First-principles data

Task: estimate the vdW-DF2 result for smithsonite (ZnCO3).
Answer: theoretical band gap 3.4 eV

Task: estimate the r²SCAN result for Ca2N (#166).
Answer: volume 24 Å³/atom
As measured, Ca2N (R-3m) has a volume of 24.02 Å³/atom (298 K, diffraction).

Task: estimate the BLYP result for CeOs4P12 (#204).
Answer: bulk modulus 144 GPa
In experiments on it, the bulk modulus is 150 GPa (filled skutterudite, LaFe4P12 type, x-ray diffraction).

Task: estimate the optB86b-vdW result for monoclinic GaTe (C2/m) (remark: without LO-TO splitting).
Answer: highest zone-center phonon 271 cm-1
Measurements on it find a highest zone-centre phonon of 283.8 cm⁻¹ (monoclinic, angle-resolved polarized Raman).

Q: What does r2SCAN+D3 give for C1b MnNiSb?
A: The theoretical band gap is 0.0 eV.
As measured, it has a band gap of 0 eV (C1_b half-Heusler, metallic, no gap).

Q: What does revPBE give for tetragonal BaC2 (I4/mmm)?
A: The volume is 24 Å³/atom.

Q: What does HSEsol give for Li2ZnGe (F-43m)?
A: The formation energy is -0.4 eV/atom.

Task: estimate the PBE0 result for Ba2GdInSe5 (Cmc21).
Answer: theoretical least direct gap 2.75 eV
Experimentally, it has a band gap of 2.24 eV (diffuse reflectance).

Q: What does GGA-PBE give for Cr5Si3 (#140)?
A: The magnetic moment is 0.0 μB/atom.

Q: What does r²SCAN give for Ba6SbB3S12 (P21/c)?
A: The volume is 26 Å³/atom.
As measured, it has a volume of 25.59 Å³/atom (293 K, diffraction).

Q: What does MS2 give for BaHgSe2 (#26)?
A: The lattice constant a is 4.404 Å, the lattice constant b is 14.896 Å and the lattice constant c is 7.620 Å.
Measurements on it find a = 4.358, b = 14.881, c = 7.59 Å (153 K, diffraction, on the paper's own axes).

Task: estimate the PBE0 result for alpha-Ce3Al.
Answer: spin moment of Ce 1.20 μB

Q: What does GGA-PBE give for CsAg5Te3 (#136)?
A: The volume is 29 Å³/atom.
Experiment gives CsAg5Te3 (P42/mnm) a volume of 27.51 Å³/atom (diffraction).

Q: What does rev-vdW-DF2 give for ilmenite MgTiO3?
A: The elastic constant C33 is 263 GPa, the elastic constant C44 is 79.6 GPa and the elastic constant C66 is 93.8 GPa.

Q: What does RPBE give for Ca5(BO3)3F (#8)?
A: The theoretical band gap is 4.3 eV.

Q: What does r²SCAN give for NdTe2 (#129)?
A: The volume is 31 Å³/atom.
In the lab, it shows a volume of 29.30 Å³/atom (diffraction).

Task: estimate the BLYP result for rock-salt TmAs (Fm-3m) (remark: 4f levels left out).
Answer: theoretical band gap 0.0 eV

Task: estimate the optB86b-vdW result for KPb2Cl5 (#14) (remark: it relaxed far from the starting structure).
Answer: volume 27 Å³/atom
When KPb2Cl5 (P21/c) is measured, the volume is 27.44 Å³/atom (diffraction).

Q: What does HSE give for LuCo3 (#166)?
A: The volume is 15 Å³/atom.

Task: estimate the HSEsol result for rock-salt BaSe.
Answer: TO phonon at Γ 110 cm⁻¹
Experiment gives it a zone-centre TO phonon of 100 cm⁻¹.

Q: What does HSE06+D3 give for claudetite (As2O3) (P21/c)?
A: The volume is 15 Å³/atom.
As measured, As2O3 (P21/c) has a volume of 15.30 Å³/atom (diffraction).

Task: estimate the revPBE+D3 result for YNiSb (#216).
Answer: volume 20 Å³/atom
When YNiSb (F-43m) is measured, the volume is 20.96 Å³/atom (diffraction).

Q: What does vdW-DF2 give for Nb5Ga3 (#140)?
A: The lattice constant a is 10.546 Å and the lattice constant c is 5.208 Å.
When it is measured, a = 10.306, c = 5.07 Å (W5Si3 type).

Task: estimate the HSE result for trigonal Li2ZrF6 (remark: without LO-TO splitting).
Answer: highest zone-center phonon 580 cm-1